{"compound": "Bi3FeMo2O12", "space_group": "C2/c, #15", "method": "RPBE", "ε_∞": 5.67}
{"compound": "spinel CoCr2O4", "space_group": "Fd-3m, #227", "method": "PBE+D3", "remark": "D3 may have made this false", "static dielectric constant": 17.6}
{"compound": "Cs2PdSe8", "space_group": "I4_1/acd, #142", "system": "on the r2SCAN+rVV10 structure", "method": "HSE06 with spin-orbit coupling", "calculated lowest direct bandgap [eV]": 2.04}
{"compound": "fluorite-type LaH2", "method": "vdW-DF-cx", "formation energy per atom [eV per atom]": -0.66, "experiment": "formation enthalpy = -208 kJ/mol (298 K)"}
{"compound": "NaCl-type CaTe", "method": "revTPSS", "formation energy per atom [eV per atom]": -1.75, "experiment": "formation enthalpy = -272.1 kJ/mol, or -1.41 eV/atom"}
{"compound": "perovskite KTaO3", "method": "PBE0", "remark": "the highest polar mode's", "ν_TO(Γ) [cm^-1]": 529}
{"compound": "pyrite-type OsTe2", "method": "HSEsol", "formation energy per atom [eV per atom]": -0.29}
{"compound": "α-Bi2Mo3O12", "method": "r²SCANh", "calculated E_gap [eV]": 3.67, "experiment": "band gap = 2.88 eV"}
{"compound": "C14 ScMn2", "space_group": "P6_3/mmc, #194", "method": "r²SCAN+D4", "formation energy per atom [eV per atom]": -0.14}
{"compound": "LiBaF3", "space_group": "Pm-3m", "method": "hybrid DFT (HSE06)", "cell parameter a [Å]": 3.998, "experiment": "a = 3.996 Å (inverse cubic perovskite, X-ray powder diffraction)"}
{"compound": "A15 Nb3Pb", "space_group": "Pm-3n", "method": "MACE-MPA-0 (a learned potential that was trained on PBE), at its own relaxed structure and not DFT's", "formation energy per atom [eV per atom]": 0.08, "experiment": "formation enthalpy = -41.6 kJ/mol (high-temperature direct synthesis calorimetry)"}
{"compound": "LiYF4", "space_group": "I4_1/a, #88", "method": "PBE+D3", "remark": "the highest polar mode's", "ν_TO(Γ) [cm^-1]": 434}
{"compound": "Ba4Ga4SnSe12", "space_group": "P-42_1c, #114", "method": "optB86b-vdW", "formation energy per atom [eV per atom]": -1.21}
{"compound": "MgO", "space_group": "Fm-3m, #225", "system": "on the r2SCAN structure", "method": "DFT (PBEsol)", "remark": "on the structure from r²SCAN", "ε_∞": 3.24, "experiment": "electronic permittivity = 2.95 (rocksalt, single crystal, 295 K, infrared reflectance)"}
{"compound": "CsHoZnTe3", "space_group": "Cmcm, #63", "method": "DFT (PBE)", "formation energy per atom [eV per atom]": -1.10}
{"compound": "wurtzite ZnO", "method": "DFT (PBEsol)", "isotropic modulus of rigidity [GPa]": 40.7, "effective isotropic Young modulus Y [GPa]": 112, "isotropic Poisson's ratio": 0.372, "elastic stiffness constant C11 [GPa]": 203, "elastic stiffness constant C12 [GPa]": 124, "elastic stiffness constant C13 [GPa]": 110, "experiment": "shear modulus = 44.2 GPa (zincite, polycrystal, 298 K, 99% dense, ultrasonic interferometry), Young's modulus = 119 GPa (ceramic, 298 K, 0.5% porosity), Poisson's ratio = 0.34, C11 = 210 GPa (single crystal), C12 = 121.1 GPa (single crystal), C13 = 105.1 GPa (single crystal, 300 K)"}
{"compound": "hexagonal ReB2", "method": "RPBE", "formation energy per atom [eV per atom]": -0.43}
{"compound": "A15 Nb3Al", "method": "r²SCAN0", "V/N [Å^3/atom]": 17.4}
{"compound": "A-type Ce2O3", "method": "BEEF-vdW", "formation energy per atom [eV per atom]": -3.38, "experiment": "formation enthalpy = -1820 kJ/mol, or -3.773 eV/atom (La2O3 type, 298 K)"}
{"compound": "hcp Y", "method": "vdW-DF2", "bulk modulus [GPa]": 42, "experiment": "bulk modulus = 41 GPa (293 K, adiabatic)"}
{"compound": "C14 ScFe2", "space_group": "P6_3/mmc, #194", "method": "revPBE", "formation energy per atom [eV per atom]": -0.24}
{"compound": "CdI2-type NiTe2", "method": "B3LYP", "net magnetization [Bohr magnetons per atom]": 0.08}
{"compound": "HfB2O5", "space_group": "P21/c", "method": "B3LYP", "elastic stiffness constant C33 [GPa]": 445, "elastic stiffness constant C44 [GPa]": 154, "elastic stiffness constant C66 [GPa]": 124}
{"compound": "Rb4Ge(P2Se6)2", "space_group": "Pca2_1, #29", "method": "BEEF-vdW", "V/N [Å^3/atom]": 33.8, "experiment": "volume = 30.18 Å³/atom (293 K, diffraction)"}
{"compound": "orthorhombic perovskite ScAlO3", "method": "rVV10", "isotropic modulus of rigidity [GPa]": 116, "effective isotropic Young modulus Y [GPa]": 293, "isotropic Poisson's ratio": 0.264, "elastic stiffness constant C11 [GPa]": 418, "elastic stiffness constant C12 [GPa]": 147, "elastic stiffness constant C13 [GPa]": 126, "experiment": "shear modulus = 140 GPa (perovskite, isotropic aggregate value)"}
{"compound": "reedmergnerite (NaSi3BO8)", "method": "revPBE", "elastic stiffness constant C33 [GPa]": 99.4, "elastic stiffness constant C44 [GPa]": 54.3, "elastic stiffness constant C66 [GPa]": 33.1}
{"compound": "RbClO3", "space_group": "R3m, #160", "method": "BLYP", "remark": "it relaxed far from the starting structure", "NAC-corrected ω_max at Γ [cm^-1]": 916}
{"compound": "klockmannite CuSe", "space_group": "P63/mmc", "method": "HSE06+D3", "calculated E_gap [eV]": 0.00}
{"compound": "tetragonal CsO2", "space_group": "I4/mmm", "method": "rev-vdW-DF2", "net magnetization [Bohr magnetons per atom]": 0.33}
{"compound": "chalcopyrite ZnSiAs2", "method": "BLYP", "calculated lowest direct bandgap [eV]": 0.39, "experiment": "smallest direct gap = 2.12 eV (300 K, reflectance spectra)"}
{"compound": "fcc Ca", "space_group": "Fm-3m, #225", "method": "hybrid DFT (HSE06)", "V/N [Å^3/atom]": 43.8, "experiment": "volume = 43.34 Å³/atom (diffraction)"}
{"compound": "Sc5Ge3", "space_group": "P6_3/mcm, #193", "method": "r²SCAN+D4", "formation energy per atom [eV per atom]": -0.94}